Calculated properties

We ran HSE06, with the vacuum from r2SCAN+rVV10 on the (001) surface of Si2O3Cl2 (C2) and found that its E_vac − E_VBM (HSE06) is 9.17 eV and its electron affinity (EA) from the HSE06 hybrid functional is 1.83 eV.
When the (10-12) surface of Ru is calculated with PBE, the surface energy σ is 3.1 J/m2.
We ran VASP (PBEsol with hybrid band edges) on Si–27% Ge alloy with aluminum doping of 10^20.2 cm⁻³, grown at 600 °C under a hydrogen partial pressure of 10^−1 bar and post-annealed at 300 °C (remark: in holes, at the solubility limit) and found that its log₁₀ of the upper limit on doping in cm⁻³ is 18.49.
When antiperovskite La3AlC (compare: mixture) is calculated with BEEF-vdW, the energy of formation ΔEf at the BEEF-vdW level is -0.194 eV per atom, the formation energy uncertainty from the BEEF-vdW ensemble is 0.133 eV per atom, the ensemble spread of the energy of decomposition into competing phases is 30 meV atom⁻¹ and the ensemble probability of stability against decomposition into its competing phases is 8 %.
When MgAu9 (P-3m1) (pair: Au Mg) is calculated with a learned potential, in random cells that it relaxed and DFT didn't, the ordering energy from a machine-learning potential, with cells relaxed by the potential rather than by DFT is 11 meV atom⁻¹.
When Na5O(OH)3 (Cm) (pH: 7) is calculated with a Pourbaix diagram (r2SCAN, with tabulated energies of ions and oxides), the Pourbaix decomposition energy at pH 7 and 1.23 V is 0.66 eV per atom, the fraction of non-O, non-H atoms dissolved or released as gas at pH 7 and 1.23 V is 100 % and the PBR based on oxygen-containing solid products (pH 7, 1.23 V) is 0.0.
When Sc2Ni2In (P4/mbm) is calculated with PBE, the net magnetization is 0.0 μB/atom.
We ran r2SCAN on minrecordite CaZn(CO3)2 and found that its formation enthalpy is -2.0 eV per atom.